DFT results

PET-OMAD-S (machine-learned potential) run on orthorhombic AlBiIn4P4 [#44] finished: volume = 26.4 Å³/atom
PBEsol run on tetragonal In3Os [#136] finished: elastic constant C33 = 138.7 GPa, elastic constant C44 = 72.33 GPa, Poisson's ratio (Hill average) = 0.265, longitudinal speed of sound in a polycrystal = 4.317 km/s, transverse speed of sound in a polycrystal = 2.441 km/s, elastic Debye temperature = 287.0 K
HSE06 run on NbZrAg [I4mm], on the lattice of HfZrAg finished: density of states within about 0.2 eV of the Fermi level = 1.261 states/eV per atom, mean Fermi velocity = 2.811 10⁵ m/s
HSE06 run on tetragonal ordered Sn0.125Si0.875 [#115], fixed GeSi7 cell finished: calculated smallest direct gap = 0.762 eV
PBEsol run on delafossite CuGaO2, +0.8% axial strain in the [0001] direction finished: energy relative to the unstrained cell = 0.889 meV/atom, uniaxial stress, positive in tension = 3.393 GPa
PBEsol run on trigonal NiRu2 [#164], +0.8% equibiaxial strain in (0001) finished: resistivity at 300 K = 15.6 μΩ cm
PET-OMat-S (machine-learned potential) run on hexagonal PdSrZn [#187] finished: shear modulus (Hill average) = 16.35 GPa, Young's modulus (Hill average) = 43.93 GPa, elastic constant C11 = 84.08 GPa, elastic constant C12 = 58.14 GPa, elastic constant C13 = 32.53 GPa, elastic constant C33 = 45.33 GPa
r2SCAN run on rhombohedral Al3RuTa2 [#166] finished: resistivity from phonons at 300 K (in the basal plane) = 48.49 μΩ cm, resistivity from phonons at 300 K (along c) = 62.18 μΩ cm, electron-phonon coupling constant λ = 0.793, electrons' mean free path at 300 K = 2.754 nm
SevenNet-l3i5 (machine-learned potential) run on trigonal GeSi9Sn2 [#156] finished: volume = 23.0 Å³/atom
HSE06 run on Ba2HfS2Se2 [I4/mmm], +2.4% biaxial strain in the (001) plane, other dimensions held finished: calculated smallest direct gap = 1.585 eV, energy relative to the unstrained cell = 14.63 meV/atom, mean in-plane stress, positive in tension = 3.171 GPa
r2SCAN run on double perovskite Sr2AlTaO6 [Fm-3m], -1.2% uniaxial strain along [001] finished: calculated band gap = 4.13 eV
PBEsol run on cubic ordered Mo3Ge0.5Si0.5 [#200] finished: bulk modulus = 263 GPa
HSE06 run on AuNi3 [Pm-3m] finished: density of states within about 0.2 eV of the Fermi level = 0.577 states/eV per atom, spin polarisation near the Fermi level = -73.59 %, largest spin moment on one atom = 0.883 μB
HSE06 run on Heusler GaNbRu2 (remark: without LO-TO splitting) finished: highest zone-center phonon = 253 cm-1
r²SCAN+SOC run on orthorhombic B4HfTa [#47], fixed HfZrB4 cell finished: calculated band gap = 0.00 eV
HSE06 run on rhombohedral Al2Bi3GaH3Rb3 [#146], +3% strain along the [1-100] axis, no transverse cell relaxation (remark: without LO-TO splitting) finished: highest zone-center phonon = 1596 cm-1
PBEsol run on trigonal ordered BeHg0.5Zn0.5S2 [#156] (remark: doubtful) finished: mean electronic relative permittivity = 6.645, long-wavelength refractive index (mean over directions) = 2.578
PBEsol run on monoclinic Li2O4PtRb2 [#12] finished: lowest optical phonon at the zone centre (negative if imaginary) = 61.48 cm⁻¹
HSE06 run on HfZrRh6 [P4/mmm] finished: density of states within about 0.2 eV of the Fermi level = 0.549 states/eV per atom
r2SCAN run on orthorhombic CaO5V2 [#59] finished: lowest optical phonon at the zone centre (negative if imaginary) = 92.15 cm⁻¹
r2SCAN run on monoclinic AgAu3Li4O4 [#12] finished: bulk modulus = 74 GPa
WC run on RuPtO4 [Cmmm], at 6 GPa finished: density of states within about 0.2 eV of the Fermi level = 0.611 states/eV per atom
PET-MAD-S 1.6 (machine-learned potential) run on half-Heusler RuTeZr finished: bulk modulus = 142 GPa
HSE06 run on hexagonal O2RbSc [#194], +2% axial strain in the [1-100] direction finished: volume = 14.8 Å³/atom [observed: unstrained O2RbSc (P63/mmc): volume 14.63 Å³/atom (diffraction)]